Computed values

Sr<sub>2</sub>Ca<sub>2</sub>Mg<sub>2</sub>Sb<sub>3</sub>As (Cm, #8)
functional: SOGGA
formation energy: -0.92 eV per atom

HfTa<sub>2</sub>C<sub>3</sub> (Immm, #71)
functional: TM
formation energy: -0.86 eV per atom

LiBiF6 (P312)
functional: DFT-r2SCAN
formation energy: -2.35 eV per atom

Ba<sub>2</sub>SrCaAu (P4/mmm, #123)
functional: vdW-DF-cx
formation energy: -0.19 eV per atom

LiFeSeS (I2<sub>1</sub>2<sub>1</sub>2<sub>1</sub>, #24)
functional: AM05
remark: not the ground state; doubtful
formation energy: -0.49 eV per atom

epsilon-dititanium nitride
functional: DFT-HSE06
formation energy: -1.43 eV per atom
measured: formation enthalpy = -397.4 kJ/mol (handbook value quoted as experimental)

InPCl6 (P312)
functional: r2SCAN+D3(BJ)
formation energy: -1.00 eV per atom

SrBaCu<sub>2</sub>As<sub>2</sub> (P-3m1, #164)
functional: DFT (LDA)
formation energy: -0.81 eV per atom

Sr2AuN (R3m)
functional: DFT-HSE06
formation energy: -0.58 eV per atom

CuGa<sub>2</sub>AsS<sub>2</sub> (I-4m2, #119)
functional: PET-OMAD-S (machine-learned potential)
formation energy: -0.49 eV per atom

InAl<sub>4</sub>P<sub>4</sub>Sb (R3m, #160)
functional: DFT-r2SCAN
formation energy: -0.53 eV per atom

Mg<sub>3</sub>IrAu<sub>2</sub> (P4/mmm, #123)
functional: DFT-r2SCAN
formation energy: -0.53 eV per atom

delafossite copper gallium oxide
functional: DFT-r2SCAN
formation energy: -1.54 eV per atom

Ca<sub>4</sub>Sn<sub>2</sub>SeS<sub>7</sub> (Pm, #6)
functional: MACE-MPA-0 (machine-learned potential)
formation energy: -1.37 eV per atom

VW<sub>2</sub>N<sub>3</sub> (P-62c, #190)
functional: vdW-DF-cx
remark: doubtful: it includes the strain energy of another functional's geometry
formation energy: -0.95 eV per atom

TaPdAl (I4mm, #107)
functional: DFT-HSE06
formation energy: -0.65 eV per atom

Ta<sub>2</sub>InC (R3m, #160)
functional: PET-OMAD-S (machine-learned potential)
formation energy: -0.45 eV per atom

Ge<sub>7</sub>S<sub>5</sub>SeTe (R3m, #160)
functional: DFT-HSE06
formation energy: -0.12 eV per atom

CuAl<sub>6</sub> (C2/m, #12)
functional: DFT-HSE06
formation energy: -0.03 eV per atom

CaAuAl<sub>4</sub>Ge<sub>2</sub> (R-3m, #166)
functional: optB88-vdW
remark: doubtful: it includes the strain energy of another functional's geometry
formation energy: -0.49 eV per atom

Ga4AsSb3 (P-4m2)
functional: DFT-r2SCAN
formation energy: -0.26 eV per atom

MoWPt<sub>8</sub> (P4/m, #83)
functional: optB86b-vdW
formation energy: -0.27 eV per atom

Cu2ZnCl4 (P-42m)
functional: r2SCAN+SOC
formation energy: -0.91 eV per atom

NaLaYAg (P4mm, #99)
functional: DFT-PBEsol
formation energy: 0.01 eV per atom

Ti<sub>4</sub>CuAg (Cmmm, #65)
functional: DFT-r2SCAN
formation energy: -0.07 eV per atom

Li<sub>2</sub>H<sub>4</sub>O<sub>2</sub>BrI (Pmm2, #25)
functional: r2SCAN+D3(BJ)-ATM
formation energy: -1.36 eV per atom

KLuO<sub>2</sub> (P6<sub>3</sub>/mmc, #194)
functional: DFT-PBEsol
formation energy: -2.81 eV per atom

NbRh<sub>2</sub>Al (P4/mmm, #123)
functional: DFT-HSE06
formation energy: -0.99 eV per atom

PbLaKSeTe<sub>2</sub> (Cmcm, #63)
functional: DFT-PBEsol
formation energy: -1.01 eV per atom

Ba<sub>2</sub>HfTiRh<sub>2</sub>P<sub>4</sub> (C222, #21)
functional: DFT (LDA)
formation energy: -1.16 eV per atom

AgIn<sub>2</sub> (P6<sub>3</sub>/mmc, #194)
functional: DFT-HSE06
formation energy: -0.02 eV per atom

Mg<sub>2</sub>InGa (P4/mmm, #123)
functional: r2SCAN+rVV10
formation energy: -0.13 eV per atom